Q: What does GGA-PBE give for NiCoFe (P3m1, trigonal) (uniaxial strain ε = -1.5% along [0001])?
A: The density of states within about 0.2 eV of the Fermi level is 1.210 states/eV per atom, the mean Fermi velocity is 2.424 10⁵ m/s, the spin polarisation near the Fermi level is -70.83 % and the largest spin moment on one atom is 2.474 μB.

Q: What does GGA-PBEsol give for Al2ScYN4 (Pmm2, orthorhombic) (uniaxial strain ε = -3% along [100])?
A: The volume is 10 Å³ per atom.

Task: estimate the GGA-PBE result for wurtzite ZnS (P63mc, hexagonal).
Answer: volume 20 Å³ per atom
Measurements on it find a volume of 19.81 Å³/atom (diffraction).

Task: estimate the GGA-PBEsol result for TiZr4N5 (R-3m, rhombohedral).
Answer: density of states within about 0.2 eV of the Fermi level 0.346 states/eV per atom